DFT-PBE run on WMoO4 (Cmmm), (010) surface, 7.0 Å film finished: workfunction = 5.55 eV
DFT (LDA) run on zinc-blende GaSb (F-43m), (110) surface, 8.8 Å film finished: electron affinity χ = 4.32 eV; vs experiment: electron affinity 4.06 eV (single crystal, (110) face, photoelectric threshold minus gap)
DFT-r2SCAN run on perovskite sodium metaantimonate (1 0 0) surface, 11.0 Å thick finished: γ_surf = 1.47 J m-2
DFT-PBE run on cubic boron monoarsenide (1 1 0) surface (F-43m), 5.1 Å thick finished: γ_surf = 1.49 J m-2
PBE+D3(BJ) run on ordered InSe0.5S0.5 (R3m), atomically thin sheet, 2-layer-thick film finished: cleaving energy = 0.31 J m-2
WC run on Al2SiO5 (Pnnm), neutral O vacancy (site 2 of 4), 32-atom supercell, referenced to the pure elements (remark: doubtful: it includes the strain energy of another functional's geometry) finished: formation energy = 5.75 eV
SCAN run on MnPdNi6 (P4/mmm) finished: DOS within ~0.4 eV of E_F = 0.883 states/eV per atom, near-E_F spin polarization = -57.53 %, highest spin magnetic moment among all atomic sites = 3.592 μ_B
DFT-r2SCAN run on rock-salt hafnium(III) nitride finished: DOS within ~0.2 eV of E_F = 0.300 states/eV per atom, average Fermi velocity = 11.07 10⁵ m/s
DFT-PBE run on SnSi3 (R3m), neutral Sn-on-Si antisite (next to 3 Si and 1 Sn), 28-atom cell, Si-rich finished: formation energy = -0.63 eV
DFT-PBEsol run on ordered Zr0.5Ti0.5Ge (Amm2) finished: DOS within ~0.2 eV of E_F = 0.465 states/eV per atom, average Fermi velocity = 3.623 10⁵ m/s
DFT-PBEsol run on ordered Sc0.5In0.5N (R-3m) finished: C13 = 100.1 GPa, C33 = 357.7 GPa, C44 = 85.14 GPa
PET-OMat-S (machine-learned potential) run on Ti2CrN3 (Immm) finished: lowest zone-centre optic mode frequency (negative when imaginary) = 74.39 cm⁻¹
DFT-PBEsol run on PdSeS (0 1 0) surface (P212121), 8.7 Å thick finished: mean nearest-neighbour distance = 2.266 Å, extent of the slab's atomic coordinates along the surface normal = 7.502 Å, minimum distance between any two atoms = 2.209 Å
DFT-PBE run on RuCuAl2 (1 1 0) surface (P4/mmm), 6.5 Å thick finished: mean nearest-neighbour distance = 2.578 Å, extent of the slab's atomic coordinates along the surface normal = 4.394 Å, minimum distance between any two atoms = 2.539 Å
MACE-MPA-0 (machine-learned potential) run on Li2ClF (P4/mmm) finished: atomic volume = 13.4 Å³/atom
DFT-PBEsol run on Co2NiSi6 (1 0 0) surface (I4/mmm), 5.6 Å thick finished: γ_surf = 1.87 J m-2
DFT-PBE run on ZrOSe (0 0 1) surface (P213), 11.6 Å thick finished: ionization potential = 4.50 eV
DFT-PBE run on TiNbO4 (Cmmm), (100) surface, 6.6 Å film (remark: doubtful: it includes the strain energy of another functional's geometry) finished: γ_surf = 0.38 J m-2
DFT-PBEsol run on In4Y2ScAlN8 (P3m1) finished: CBM effective mass = 0.16 m₀
SCAN run on MoWV2O8 (P1) finished: DOS within ~0.4 eV of E_F = 0.386 states/eV per atom
DFT (LDA) run on Ba2PCl (R-3m), neutral P vacancy, 28-atom cell, from the pure elements finished: formation energy = 2.82 eV
DFT-PBEsol run on Cd2ZnTe3 (I-4m2), neutral Te antisite on the Zn site, supercell size: 30 atoms finished: average displacement of first-nearest-neighbor atoms away from the defect site = 0.327 Å, largest displacement magnitude among host-lattice atoms = 0.495 Å
DFT (LDA) run on ScSbSTe2 (Cm), atomically thin sheet, 1 layer thick (remark: doubtful) finished: ionization potential = 5.28 eV
rev-vdW-DF2 run on plumbous bromide (Cmce), atomically thin sheet, 3-layer-thick film finished: calculated minimum direct band gap = 2.629 eV; vs experiment: bulk PbBr2 (Pnma): optical gap 3.93 eV (8 K, two-photon excitation spectroscopy)
r2SCAN+rVV10 run on CsCl-type MgSc (1 1 0) surface, 10.1 Å thick finished: DOS within ~0.2 eV of E_F = 1.391 states/eV per atom
DFT (LDA) run on Ba2TiMoO6 (P4/mmm), neutral Ti antisite on the Ba site, 30-atom supercell, referenced to the pure elements (remark: doubtful: it includes the strain energy of another functional's geometry) finished: formation energy = 4.12 eV
DFT-PBEsol run on Ni3Ir (Pm-3m) finished: DOS within ~0.4 eV of E_F = 1.819 states/eV per atom
DFT-PBEsol run on γ-MoNi3 (1 0 0) surface, 6.3 Å thick finished: mean nearest-neighbour distance = 2.458 Å, extent of the slab's atomic coordinates along the surface normal = 4.118 Å, minimum distance between any two atoms = 2.442 Å
DFT-PBE run on GeSi2N4 (Pm), substitutional Al on the Si site (site 3 of 4), sublattice concentration 1/8 (remark: doubtful: the moment doesn't fit the electron count, so bands are partly filled on this k-mesh) finished: net μ_spin per cell = 0.667 μ_B, highest spin magnetic moment among all atomic sites = 0.194 μ_B
DFT (LDA) run on MgCd2ZnTe4 (Amm2) finished: calculated band-gap energy = 0.71 eV
DFT-PBE run on Mg4ZnO5 (R-3m), Cu substituting for Zn, 1 in 4 finished: calculated max. energy gap near E_F = 1.793 eV, calculated gap between the highest occupied and lowest unoccupied levels = 0.343 eV
PET-MAD-S 1.6 (machine-learned potential) run on BiSb (R3m), (11-20) surface, 8.9 Å film finished: γ_surf = 0.38 J m-2